Simulation summary

Q: What does PET-OMAD-S (machine-learned potential) give for TaNbO5 (space group P21/m) (under 8 GPa)?
A: The cell volume per atom is 13 Å^3/atom.

Q: What does PET-MAD-S 1.6 (machine-learned potential) give for a 2D form of NbS2 (remark: without LO-TO splitting)?
A: The maximum zone-center phonon frequency (no LO-TO splitting) is 409 1/cm.

Task: estimate the PBEsol result for YInGa2O6 (space group P-3m1) (under biaxial strain of -1.5% in the (0001) plane).
Answer: lattice strain Δd/d_0 of the (0001) planes 1.647 %

When PbS (Fm-3m) is measured, the band gap is 0.4 eV (298 K).
Q: What does GW (G0W0@PBE) give for rock-salt PbS?
A: The calculated E_gap is 0.6 eV.

Q: What does LDA give for Hf2Ru2AsP (space group P-6)?
A: The E_form is -1.0 eV/atom.

Task: estimate the PBEsol result for YGaAl2O6 (space group R3) (in the ScGaAl2O6 lattice).
Answer: nearest-neighbor distance averaged over all atoms 1.905 Å and mean Y-site bond distance (CN = 6) 2.262 Å

Task: estimate the PBEsol result for MoV3O8 (space group C2/m).
Answer: cell volume per atom 10 Å^3/atom

Task: estimate the PBE result for InAs (space group P63mc) (in the InSb lattice).
Answer: nearest-neighbor distance averaged over all atoms 2.864 Å and mean As-site bond distance (CN = 4) 2.870 Å

Task: estimate the r2SCAN result for Ag2PdO2 (space group Immm) (at 8 GPa) (remark: without LO-TO splitting).
Answer: maximum zone-center phonon frequency (no LO-TO splitting) 495 1/cm

Q: What does r2SCAN give for tetragonal SrBi2Ta2O9 (under biaxial strain of -1% in the (001) plane) (remark: doubtful: the result may have an error that comes from the set-up or the analysis)?
A: The electron effective mass is 0.47 m_0.

Task: estimate the r²SCANh result for Ag2ClF (space group P4/mmm).
Answer: calculated E_g^dir 3.618 eV

Task: estimate the PBEsol result for Sn3N4 (space group I-43d).
Answer: electron effective mass 0.09 m_0

Task: estimate the PET-OMAD-S (machine-learned potential) result for Tl3BrI2 (space group P4/mmm).
Answer: E_form -0.8 eV/atom

Q: What does PBEsol give for MgCo3O4 (space group P3m1)?
A: The density ρ is 4.898 g/cm³, the nearest-neighbor distance averaged over all atoms is 1.929 Å, the lattice parameter a is 3.176 Å, the c-axis length is 10.29 Å and the mean Co-site bond distance (CN = 4) is 1.939 Å.

Q: What does RPBE give for Pt4Ni4Ge3V5 (space group Pm)?
A: The near-Fermi-level density of states (DOS, window half-width ≈ 0.4 eV) is 0.868 states/eV per atom, the spin polarization around the Fermi energy is 10.57 % and the highest spin magnetic moment among all atomic sites is 1.042 μ_B.

Q: What does optB88-vdW give for InGaSe2 (space group R3m)?
A: The cell volume per atom is 29 Å^3/atom.

Q: What does HSE06+D3(BJ) give for HfGeO4 (space group P-421m)?
A: The calculated E_gap is 4.4 eV.

Q: What does SCAN give for TiNbN2 (space group P4/mmm) (uniaxial [001] strain of +0.8%)?
A: The cell volume per atom is 10 Å^3/atom.

Q: What does LDA give for ZrPtGe (space group F-43m)?
A: The minimum optical phonon frequency ω_min at the Γ point (imaginary modes negative) is 184.0 1/cm.

Q: What does r2SCAN give for Cd2CrO4 (space group I4/mmm)?
A: The near-Fermi-level density of states (DOS, window half-width ≈ 0.2 eV) is 0.307 states/eV per atom, the spin polarization around the Fermi energy is 99.53 % and the highest spin magnetic moment among all atomic sites is 2.023 μ_B.

In experiments on Si3N4 (P63/m), the volume is 10.40 Å³/atom (295 K, diffraction).
Q: What does PW91 give for beta-Si3N4?
A: The cell volume per atom is 11 Å^3/atom.

Task: estimate the PBEsol result for NbP (space group F-43m).
Answer: near-Fermi-level density of states (DOS, window half-width ≈ 0.2 eV) 1.010 states/eV per atom, Fermi velocity averaged over the Fermi surface 3.083 10⁵ m/s and relative energy vs. the I41md polymorph 1083 meV/atom

Q: What does PBE give for Sn2CGe (space group P3m1) (remark: without LO-TO splitting)?
A: The maximum zone-center phonon frequency (no LO-TO splitting) is 505 1/cm.

Task: estimate the r²SCAN+rVV10 result for Ge2SSe (space group Pmn21).
Answer: energy difference ΔE with respect to the Pm ordered configuration 0.920 meV/atom

Task: estimate the PBEsol result for HfAl (space group Imma).
Answer: cell volume per atom 19 Å^3/atom

Task: estimate the SevenNet-0+D3(BJ) (machine-learned potential) result for TiBiO3 (space group R-3) (remark: doubtful: it relaxed to a cell whose proportions differ from the given one's by over 8%).
Answer: bulk modulus 47 GPa

Task: estimate the PBE result for FeNiSi2 (space group P21) (+3% uniaxial strain along [100], other dimensions held).
Answer: E(ε) − E(0) 9.841 meV/atom and tension-positive uniaxial stress 9.176 GPa

When Cs2Pb2Br3I3 (alloy, Pnma) is measured, the band gap is 2.17 eV (film, 295 K, optical absorption).
Q: What does PBE0@PBE give for Cs2Pb2Br3I3 (space group Cmmm) (under biaxial strain of +0.75% in the (010) plane)?
A: The calculated E_g^dir is 2.569 eV.

Task: estimate the SCAN result for SnZrO3 (space group Pm-3m).
Answer: directional harmonic mean hole mass ⟨1/m_h*⟩⁻¹ 0.417 m_0, Hill shear modulus 79.83 GPa, modulus of elasticity (Hill average) 207.4 GPa, elastic modulus C11 331.0 GPa and elastic modulus C12 92.65 GPa

Q: What does PET-OMat-S (machine-learned potential) give for TaNbTi2Al12 (space group Pmmm)?
A: The minimum optical phonon frequency ω_min at the Γ point (imaginary modes negative) is 130.8 1/cm.

Q: What does MACE-MPA-0 (machine-learned potential) give for AgPt2BiO4 (space group I4/mmm)?
A: The cell volume per atom is 14 Å^3/atom.

Experiment gives NbNO (P21/c) an optical gap of 2.1 eV (at an unstated temperature, on a film).
Q: What does PBE0@PBE give for baddeleyite-type NbNO (space group P21/c)?
A: The calculated E_gap is 3.7 eV.